Computed values

According to PBEsol, MgMoF6 in P-31c, no. 163 ((0001) biaxial strain, ε = -1.6%) has a volume of 13 Å³/atom.
According to PBEsol, TiBr2I2 in Cmmm, no. 65 (shear strain of +5.4% between the [001] and [100] directions) has a calculated smallest direct gap of 0.261 eV.
At the WC level, MgSc3O in Cmmm, no. 65 (remark: doubtful: it includes the strain energy of another functional's geometry) shows an energy of formation of -1.3 eV/atom.
At the EV93 level, MoMnAs in P4/nmm (+1.5% uniaxial strain along [100]) shows a net moment of 0.0 μB/atom.
According to r²SCAN+SOC, CuSiP2 in I-42d, no. 122 has an energy of formation of -0.2 eV/atom.
According to PET-OMat-S (machine-learned potential), Y2CoReCSi2 in Cm, no. 8 has an energy of formation of -0.7 eV/atom.
According to r2SCAN, Ni3Al5 in C2/m, no. 12 ((001) biaxial strain, ε = -3%) has a longest distance from Ni to its first shell of neighbours of 2.889 Å and a strain normal to the (001) plane of 3.422 %.
According to HSE06, NaYAg2Cl6 in R3, no. 146 (under an applied pressure of 6 GPa) has a volume of 22 Å³/atom.
At the rVV10 level, alpha-oxygen (O) (initial structure: C2/c) shows a net moment of 1.0 μB/atom.
At the PBEsol level, TiSnPt2S8 in C2/m, no. 12 shows a calculated band gap of 0.3 eV.
At the r2SCAN level, AsTe in Fm-3m, no. 225 (+1% uniaxial strain parallel to [001]) shows a volume of 26 Å³/atom.
According to r²SCAN+D3(BJ), C11H7N in P21 (+0.75% biaxial strain in the (001) plane) has a volume of 10 Å³/atom. Experimentally, unstrained C11H7N (P21) has a volume of 10.20 Å³/atom (100 K, diffraction).